DFT results

- CoPt2Cu (I4/mmm, No. 139): r2SCAN V/N 13.5 Å³/atom
- CaAl2S2Se2 (Cccm), neutral Ca vacancy, 56-atom cell: HSE06 calculated largest gap near EF 3.914 eV, largest local magnetic moment (spin contribution) 0.103 Bohr magnetons
- YScIn2N4 (Cmmm, No. 65), neutral Sc-on-Y antisite (Sc_{Y}), 32-atom simulation cell: HSE06 calculated largest gap near EF 0.941 eV, calculated HOMO-LUMO gap 0.941 eV
- TaTi2Si3 (P2/m, No. 10), (100) face, thickness t = 11.2 Å: r²SCAN+SOC E_surf 1.79 J m⁻²
- SnAsTe3 (R3m, No. 160), free-standing 2D crystal, layer count 3: HSE06 DOS within ~0.2 eV of EF 0.398 states/eV per atom
- Si2SSe3 (Cm, No. 8): M08-HX calculated largest gap near EF 5.391 eV, calculated HOMO-LUMO gap 5.391 eV
- HfS3 (P2_1/m, No. 11), substitutional Nb impurity at the Hf site (Nb_{Hf}), 1/12 substitution: OFR2 calculated largest gap near EF 0.955 eV, calculated HOMO-LUMO gap 0.000 eV [experimental value: undoped HfS3 (P21/m): band gap = 1.95 eV]
- Li2CdGeO4 (Pmn2_1, No. 31), substitutional Zn impurity at the Cd site (Zn_{Cd}), 1/4 substitution: PBEsol median optical excitation energy 9.026 eV
- Pt7Ni2 (P-31m, No. 162), (11-20) face, thickness t = 9.4 Å: HSE06 DOS within ~0.2 eV of EF 0.419 states/eV per atom, spin polarization near the Fermi level -17.91 %, largest local magnetic moment (spin contribution) 1.529 Bohr magnetons
- TlNiGaF6 (P312, No. 149), (11-20) face, thickness t = 5.2 Å: r2SCAN E_surf 0.49 J m⁻²
- MgTiTa2O8 (C2), neutral Ti-on-Ta antisite (8-fold site), 24-atom cell, from the pure elements: SCAN+rVV10 (remark: doubtful: it includes the strain energy of another functional's geometry) E_f 2.24 eV
- Rb2ZnGe (Cmcm, No. 63): HSE06 calculated Eg 0.77 eV
- HPbOI (C2/m, No. 12), free-standing 2D crystal, layer count 3: LDA calculated Eg 1.98 eV
- InGa2AlSe6 (C2/c, No. 15), (110) face, thickness t = 8.4 Å: rSCAN (remark: doubtful: it includes the strain energy of another functional's geometry) E_surf 0.28 J m⁻²
- MnCo2Ga3 (P4/mmm, No. 123): r2SCAN formation enthalpy -0.19 eV/atom
- Mg2MoPd9 (P4/mmm, No. 123): HSE12 DOS within ~0.4 eV of EF 0.389 states/eV per atom